Cs4CrO4 in C2/c
functional: r²SCAN
largest spin moment on one atom: 1.850 μB

Cs$_2$SrV$_4$O$_{12}$ in P4/mmm, tetragonal, at a pressure of 3 GPa
functional: GGA-PBEsol
remark: without LO-TO splitting
top optical phonon: 1016 cm⁻¹

Ga3TeSeS, nanosheet
functional: GGA-PBEsol
theoretical smallest direct gap: 1.699 eV

Janus SnSSe in P3m1, trigonal, -1.2% equibiaxial strain in (0001)
functional: HSE06@PBE
theoretical smallest direct gap: 2.108 eV

In2NAs in R3m, -3% biaxial strain in the (11-20) plane
functional: GGA-PBE
strain normal to the (11-20) plane: 2.919 %

YGaN$_2$ in R$\bar{3}$m, rhombohedral, in the ScGaN$_2$ lattice
functional: GGA-PBEsol
hole mass (harmonic mean over directions): 0.694 m_e

HgS in P6$_3$mc, hexagonal, +0.75% equibiaxial strain in (0001)
functional: GGA-PBEsol
remark: without LO-TO splitting
top optical phonon: 281 cm⁻¹
observed: unstrained HgS (P3121): highest zone-centre phonon 342 cm⁻¹ (Raman and infrared spectroscopy)

KLaTi$_2$O$_6$ in Amm2, orthorhombic
functional: SevenNet-l3i5 (machine-learned potential)
remark: without LO-TO splitting
top optical phonon: 716 cm⁻¹

AgPbAs in P4$_2$/mmc, tetragonal
functional: r²SCAN
volume: 28.5 Å³ per atom

HfB in Fm-3m, on the lattice of HfC
functional: r²SCAN
density of states within about 0.2 eV of the Fermi level: 0.464 states/eV per atom
mean Fermi velocity: 7.762 10⁵ m/s
shear modulus (Hill average): 124.5 GPa
Young's modulus (Hill average): 324.9 GPa
elastic constant C11: 626.6 GPa
elastic constant C12: 104.4 GPa

Ti$_2$V$_3$Mo$_3$ in Pmm2, orthorhombic
functional: PET-OMat-S (machine-learned potential)
lowest optical phonon at the zone centre (negative if imaginary): 93.25 cm⁻¹

Ge$_4$C in Imma, orthorhombic
functional: PET-MAD-S 1.6 (machine-learned potential)
lowest optical phonon at the zone centre (negative if imaginary): -605.8 cm⁻¹